Simulation summary

Au4FP2Y (Cmmm, orthorhombic) by r2SCAN+rVV10 -> ρ_calc 8.71 g/cm3, formation energy ΔEcp relative to the most competing phases 281 meV/atom, cohesive energy of the solid 4.28 eV/atom, N(EF) 0.19 per eV per atom
BiCu2O6P (Pnma, orthorhombic) by r2SCAN+U -> bulk modulus B 113 GPa
CuO4Rh2 (I41/amd, tetragonal) by hybrid DFT (HSE06) -> highest magnetic moment on any atom 0.72 μB, magnetisation μ0M 0.00 T, energy by which FM order is favored over the best competing order -4 meV per magnetic atom [lab value: ordered moment = 0.56 μB (tetragonally distorted spinel, powder, for Cu, 4 K, neutron scattering)]
ordered RhAs0.8P0.2 (Pnma, orthorhombic) by r2SCAN+rVV10 -> ρ_calc 9.28 g/cm3, formation energy ΔEcp relative to the most competing phases 83 meV/atom, cohesive energy of the solid 5.05 eV/atom, N(EF) 0.38 per eV per atom
Ba3In3Mg2 (Cmcm, orthorhombic) by DFT (r2SCAN) -> formation energy -0.44 eV/atom
F3InNa4O2 (R-3m, rhombohedral) by DFT (r2SCAN) -> total (electronic + ionic) dielectric constant 6.5
Fe8TaTi7 (Pm-3m, cubic) by DFT (r2SCAN) -> rigidity modulus 93 GPa, elastic modulus 231 GPa
MnTh2N4 (I4/mmm) by DFT (PBEsol) -> rigidity modulus 128 GPa, elastic modulus 324 GPa